First-principles data

formula & space group & system & theory & remark & result & experiment \\
\hline
fcc Ir & Fm-3m, No. 225 & - & optB86b-vdW & - & magnetic moment 0.0 μB per atom & - \\
AgO3Ta & R3c, No. 161 & - & r2SCAN & - & atomisation energy per atom 6.07 eV atom⁻¹ & - \\
Magnéli phase O7Ti4 & - & - & BEEF-vdW & - & unit cell dimension a 5.645 Å; b lattice parameter 6.984 Å; lattice parameter c 7.182 Å; lattice angle α 64.23 °; unit-cell angle β 71.18 °; lattice angle γ 75.03 ° & a = 5.593 Å (X-ray diffraction, on the paper's own axes) \\
cubic perovskite CaO3Ti & - & - & PET-MAD (a learned potential that was trained on r2SCAN), at its own relaxed structure and not DFT's & - & cell volume per atom 11 Å³/atom & CaO3Ti (Pnma): volume = 11.17 Å³/atom (298 K, diffraction) \\
O2Th & Fm-3m, No. 225 & geometry optimized with r2SCAN & PBEsol with ACBN0's U's & - & theoretical bandgap energy 5.8 eV & band gap = 5.75 eV \\
rock-salt YbSe & Fm-3m & - & BLYP & - & bulk modulus 43 GPa & bulk modulus = 61 GPa (298 K) \\
orthorhombic K2O4S & - & - & revPBE & the highest of several in any direction & longitudinal-optical (LO) phonon frequency at the Brillouin zone center 1120 cm^-1 & - \\
zincblende SeZn & - & - & AM05 & - & TO(Γ) frequency 205 cm^-1 & zone-centre TO phonon = 6.12 THz (zincblende) \\